When In3GaAs4 (alloy, F-43m) is measured, the band gap is 0.57 eV (13 K, photoluminescence). At the WC level, In3GaAs4 (Pmm2, No. 25) shows a theoretical E_g of 0.00 eV.
At the GGA-PBEsol level, ScSnIO6 (P312, No. 149) ((0001) in-plane biaxial strain of +1.2%) shows a cell volume per atom of 14.2 Å^3/atom.
At the MACE-MPA-0 (machine-learned potential) level, Ta6O (C2/m, No. 12) (at 20 GPa) (remark: without LO-TO splitting) shows a top zone-centre optical mode of 593 1/cm.
According to r2SCAN+SOC, ZnAl2SeTe3 (P1, No. 1) (-2.25% [001] uniaxial strain) has a strain energy of 2.758 meV atom⁻¹ and a uniaxial stress σ (positive in tension) of -1.327 GPa.
According to SevenNet-0 (machine-learned potential), La5LuIn2N2 (I4/mmm, No. 139) has a ΔE_f of -0.93 eV atom⁻¹.
At the WC level, Sr2OPo (P4/nmm) shows a harmonic mean of the directional hole effective masses of 0.527 m_e.
According to PET-OMat-S (machine-learned potential), half-Heusler TaFeSb has a shear modulus (VRH average) of 78.66 GPa, a VRH Young's modulus of 204.6 GPa, a c11 of 317.1 GPa, a c12 of 97.56 GPa, a c44 of 62.78 GPa and a Voigt-Reuss-Hill Poisson ratio ν_VRH of 0.300.
At the GGA-PBEsol level, ZrHfN2 (Pmmn, No. 59) shows a ΔE_f of -1.98 eV atom⁻¹.
At the PET-MAD-S 1.6 (machine-learned potential) level, CaZn2Ge2 (Fmmm, No. 69) shows a max. Γ phonon freq. (computed cell) of 241.2 1/cm.
According to revM06, Sr2Sc2O5 (C2/m) (on the lattice of Ba2Sc2O5) has a theoretical E_g of 6.28 eV.
According to PET-OMAD-S (machine-learned potential), Ag2ZnGeSe2S2 (C2, No. 5) has a shear modulus (VRH average) of 19.45 GPa, a VRH Young's modulus of 52.73 GPa, a max. Γ phonon freq. (computed cell) of 350.3 1/cm, an energy of mixing ΔE_mix (reference states: Ag2ZnGeS4 and Ag2ZnGeSe4, both in space group I-42m) of 1.752 meV atom⁻¹, a Voigt-Reuss-Hill Poisson ratio ν_VRH of 0.356 and a polycrystalline longitudinal elastic wave velocity v_l of 4.038 km s⁻¹.
In the lab, unstrained SrO (NaCl type, Fm-3m) shows a smallest direct gap of 5.79 eV (single crystal, 2 K, direct gap at X point). According to TASK, NaCl-type strontium oxide ((001) in-plane biaxial strain of +1.6%) has a theoretical smallest direct gap of 5.054 eV.
According to HSE06, LiPbNO (R3m, No. 160) has a theoretical E_g of 0.73 eV.
At the r2SCAN+SOC level, TiTaNbIr (F-43m, No. 216) ((001) in-plane biaxial strain of -1%) shows a cell volume per atom of 16.0 Å^3/atom.
At the DD-RSH-CAM level, Al2PSb (Pmc21, No. 26) (at 6 GPa) shows a theoretical smallest direct gap of 1.357 eV.
According to GGA-PBEsol, HfSn2PtS8 (C2/m, No. 12) ((100) in-plane biaxial strain of +3%) has a cell volume per atom of 22.9 Å^3/atom.